AuLi7O4 [R-3m], at 4 GPa; DFT (PBE); mean atomic volume 12.0 A^3/atom
CuCo2AlO4 (copper cobalt aluminum oxide) [C2/m, no. 12], -2% (001) biaxial strain; DFT (PBE); maximum first-shell bond length around aluminum 1.843 Å; lattice strain perpendicular to the (001) planes 1.999 %
GeSc2S2Te2 [R3m], on the lattice of GeAs2S2Te2; rev-vdW-DF2; average nearest-neighbour interatomic distance 2.601 Å; mean bond length between the Sc site and its 6 nearest neighbours 2.942 Å
Al3B5N8 [Amm2, no. 38], at a pressure of 4 GPa; HSE06 hybrid DFT; calculated E_g 4.12 eV
tetragonal tungstic oxide [P4/nmm, no. 129]; DFT-LDA; mean atomic volume 13.7 A^3/atom [measured: volume 13.83 Å³/atom (diffraction)]
Sr2ZrSnO6 (strontium zirconium tin oxide) [Fm-3m, no. 225]; r2SCAN meta-GGA; mean atomic volume 13.9 A^3/atom
K6MnSe4 (potassium manganese selenide) [P63mc, no. 186], spins antiparallel between neighbouring (0001) planes; DFT (PBEsol); mean atomic volume 31.9 A^3/atom [measured: K6MnSe4 (P63mc): volume 32.69 Å³/atom (diffraction)]
CrWN2 (chromium tungsten nitride) [P-6m2, no. 187]; DFT (PBE) (remark: doubtful); largest local magnetic moment (spin contribution) 1.371 μ_B
HgS [P3221]; DFT (PBE) (remark: without LO-TO splitting); top zone-centre optical mode 337 1/cm [measured: highest zone-centre phonon 342 cm⁻¹ (Raman and infrared spectroscopy)]
ReZrS2Te2 [P-6m2, no. 187], at a pressure of 2 GPa; DFT-LDA; DOS within ~0.2 eV of E_F 0.933 states/eV per atom
digold trioxide [Fdd2, no. 43], ε_[001] = +1.6%, uniaxial; DFT (PBEsol); mean atomic volume 13.2 A^3/atom [measured: unstrained Au2O3 (Fdd2): volume 12.95 Å³/atom (diffraction)]
Ga4TeSe3 [P3m1, no. 156], ε_[11-20] = +1.5%, uniaxial; rVV10; E(ε) − E(0) 1.288 meV atom⁻¹; longitudinal stress in uniaxial tension (+) or compression (−) 0.935 GPa